{"formula": "β-Mn-type Al₂CMo₃", "case": "oxygen on the carbon site, 1 in every 4 substituted", "xc": "r²SCAN+D3(BJ)", "density of states within about 0.4 eV of the Fermi level [states/eV per atom]": 0.639}
{"formula": "Fe₇Ni", "sg": "I4/mmm", "case": "neutral vacant iron site (site 1 of 3), 32-site supercell", "xc": "DFT (r2SCAN)", "density of states within about 0.4 eV of the Fermi level [states/eV per atom]": 0.553, "spin polarisation near the Fermi level [%]": -52.99, "net spin moment of the cell [μB]": 77.86, "largest spin moment on one atom [μB]": 3.007}
{"formula": "CHf₂Sb", "sg": "P6₃/mmc", "case": "(11-20) slab, d_slab = 8.4 Å", "xc": "rev-vdW-DF2", "density of states within about 0.2 eV of the Fermi level [states/eV per atom]": 0.406}
{"formula": "A15 Mo3Al", "sg": "Pm-3n", "case": "Sn substituting for Mo, 1 in 24", "xc": "hybrid DFT (HSE06)", "substitution energy [eV]": 2.4}
{"formula": "BGe₃Nb₅", "sg": "P6₃/mcm", "xc": "hybrid DFT (HSE06)", "density of states within about 0.4 eV of the Fermi level [states/eV per atom]": 0.388}
{"formula": "IrN₃Sr₃", "sg": "P6₃/m", "case": "(0001) slab, d_slab = 7.9 Å", "xc": "r²SCAN+D3(BJ)", "work function [eV]": 2.8}
{"formula": "AgBa₂Si", "sg": "R3m", "case": "(11-20) slab, d_slab = 4.6 Å", "xc": "DFT-PBEsol", "work function [eV]": 2.6}
{"formula": "InGa4Al3N8", "sg": "Pm", "case": "neutral Ga vacancy (site 4 of 4), 64-atom cell", "xc": "vdW-DF2", "net spin moment of the cell [μB]": 3, "largest spin moment on one atom [μB]": 0.657}
{"formula": "Ag₂LaLiP₂", "sg": "P-3m1", "case": "(10-10) slab, d_slab = 3.7 Å", "xc": "DFT (r2SCAN)", "remark": "doubtful: it includes the strain energy of another functional's geometry", "surface energy [J/m²]": 1.2}
{"formula": "LaP₂Pd₄", "sg": "P4₂/mnm", "case": "tellurium on the phosphorus site, 1 in every 8 substituted", "xc": "OFR2", "density of states within about 0.4 eV of the Fermi level [states/eV per atom]": 0.630}
{"formula": "Pd₅Te", "sg": "C2/m", "case": "(110) slab, d_slab = 9.2 Å", "xc": "optB86b-vdW", "remark": "doubtful: it includes the strain energy of another functional's geometry", "surface energy [J/m²]": 1.3}
{"formula": "AgBaGeMg₂", "sg": "I4mm", "case": "zinc on the germanium site, 1 in every 5 substituted", "xc": "DFT (r2SCAN)", "lattice constant a [Å]": 4.622, "lattice constant c [Å]": 11.99, "mean distance from the doped site to its 5 nearest neighbours [Å]": 2.792, "change in volume per atom [%]": 0.424}
{"formula": "InSiTe₃", "sg": "C2/m", "case": "2D sheet, 2L", "xc": "TM", "electron affinity [eV]": 4.4}
{"formula": "Li₄O₄Pt", "sg": "I4/m", "xc": "OFR2", "remark": "doubtful: a missing or small moment may come from starting with too little spin, or none", "theoretical band gap [eV]": 0.0}
{"formula": "CaBi2O4", "sg": "C2/m", "case": "(001) surface, 12.2 Å film", "xc": "vdW-DF-C09", "ionization potential [eV]": 5.7}
{"formula": "Co₂NiPd", "sg": "P3m1", "xc": "OFR2", "spin polarisation near the Fermi level [%]": -61.76, "largest spin moment on one atom [μB]": 1.912}
{"formula": "FeSc₄Zn₃", "sg": "P4/mmm", "case": "(110) slab, d_slab = 4.5 Å", "xc": "PBEsol+DMFT", "largest lasting moment of a d shell in the paramagnet [μB]": 0.300, "largest instantaneous moment of a d shell [μB]": 1.777, "mass enhancement of the quasiparticles": 1.070}
{"formula": "Pb₈Te", "sg": "I4/mmm", "xc": "DFT (r2SCAN)", "energy of formation [eV per atom]": 0.0}
{"formula": "B₂HfNi₂", "sg": "I4/mmm", "case": "zirconium on the hafnium site, 1 in every 5 substituted", "xc": "DFT (r2SCAN)", "substitution energy [eV]": 0.0}
{"formula": "V4Ni5", "sg": "I4/mmm", "case": "Co substituting for Ni (next to 8 Ni and 4 V), 1 in 15", "xc": "BEEF-vdW", "remark": "doubtful: it includes the strain energy of another functional's geometry", "substitution energy [eV]": 0.3}
{"formula": "T′-CuLa₂O₄", "sg": "I4/mmm", "case": "cobalt on the copper site, 1 in every 5 substituted", "xc": "DFT (r2SCAN)", "lattice constant a [Å]": 3.998, "lattice constant c [Å]": 12.60, "mean distance from the doped site to its 4 nearest neighbours [Å]": 1.917, "change in volume per atom [%]": 0.201}
{"formula": "Al₂As₃Ga₈N₄P₃", "sg": "Pm", "xc": "mBEEF", "remark": "doubtful: it includes the strain energy of another functional's geometry", "energy of mixing from Ga4AlN2P3 and Ga4AlN2As3 in the R3m structure [meV/atom]": 3.903}
{"formula": "6H-SZn", "sg": "P6₃mc", "case": "boron on the zinc site (site 2 of 3), 1 in every 18 substituted", "xc": "DFT (r2SCAN)", "remark": "doubtful", "net spin moment of the cell [μB]": 0.375, "largest spin moment on one atom [μB]": 0.039}
{"formula": "L12 AgPt₃", "sg": "Pm-3m", "case": "(311) slab, d_slab = 7.1 Å", "xc": "DFT (r2SCAN)", "mean distance to the nearest neighbour [Å]": 2.677, "distance between the film's outermost nuclei [Å]": 6.066, "shortest distance between two atoms [Å]": 2.609}
{"formula": "Si11C", "sg": "Pmm2", "case": "As substituting for Si (site 5 of 7), 1 in 44", "xc": "DFT (r2SCAN)", "lattice constant a [Å]": 3.729, "lattice constant b [Å]": 11.26, "lattice constant c [Å]": 5.221, "mean distance from the doped site to its 4 nearest neighbours [Å]": 2.410, "change in volume per atom [%]": 0.033}
{"formula": "Ta5Mo", "sg": "P4/mmm", "xc": "DFT-PBEsol", "lowest optical phonon at the zone centre (negative if imaginary) [cm⁻¹]": 50.63}
{"formula": "CaPd2NiGa4", "sg": "R-3m", "case": "(10-10) surface, 6.0 Å film", "xc": "N12", "density of states within about 0.2 eV of the Fermi level [states/eV per atom]": 0.515}
{"formula": "CHf₂InTi", "sg": "P2/m", "case": "scandium on the hafnium site, 1 in every 12 substituted", "xc": "hybrid DFT (HSE06)", "density of states within about 0.4 eV of the Fermi level [states/eV per atom]": 0.484}
{"formula": "PdTa₅", "sg": "Cmmm", "case": "(010) slab, d_slab = 20.2 Å", "xc": "BEEF-vdW", "remark": "doubtful: it includes the strain energy of another functional's geometry", "surface energy [J/m²]": 2.9}
{"formula": "Hf2ZrSnS8", "sg": "C2/m", "case": "sheet, 1 layer", "xc": "PET-MAD-S 1.6+D3(BJ) (machine-learned potential)", "energy of formation [eV per atom]": -1.5}
{"formula": "AgInS2", "sg": "Pna21", "xc": "hybrid DFT (HSE06)", "volume [Å³ per atom]": 25, "observed": "volume = 24.22 Å³/atom (diffraction)"}
{"formula": "Al₃Nb₂", "sg": "C2/m", "case": "(110) slab, d_slab = 9.7 Å", "xc": "DFT (r2SCAN)", "work function [eV]": 3.6}